First-principles data

With PBE, we obtain for V$_{5}$B$_{2}$P (space group I4/mcm) a volume of 10.9 Å^3/atom.
Calculations on KIrB (space group P6$_{3}$/mmc) with r²SCAN yield a volume of 19.1 Å^3/atom.
Calculations on CuMnCl4 (space group I-4) with PBE yield a volume of 30.6 Å^3/atom.
With r2SCAN+rVV10, we obtain for Tl2ZnFe(CN)6 (space group Fm-3m) a volume of 16.8 Å^3/atom.
Calculations on KF$_{3}$ (space group R$\bar{3}$m) with HSE06 yield a volume of 21.8 Å^3/atom.
With HSE06, we obtain for Rb2Li2SnO4 (space group C2/m) a volume of 13.6 Å^3/atom.
Calculations on MnThNb$_{2}$O$_{8}$ (space group C2) with r2SCAN+U yield a volume of 12.5 Å^3/atom.
With r2SCAN+U+rVV10, we obtain for FeThBr$_{6}$ (space group P1) a volume of 32.3 Å^3/atom.
With r²SCAN, we obtain for CsFeMo2O8 (cesium iron molybdenum oxide) (space group P-3m1, #164) a volume of 18.9 Å^3/atom.
With PBE, we obtain for silver indium disulfide (space group R32) a volume of 31.3 Å^3/atom. Experiment gives AgInS2 (R-3m) a volume of 19.76 Å³/atom (diffraction).
Calculations on SCl2·H2O (space group P21) with r2SCAN+D4 yield a volume of 18.8 Å^3/atom.
Calculations on Pu2C3-type diyttrium tricarbide with PBE yield a volume of 14.0 Å^3/atom.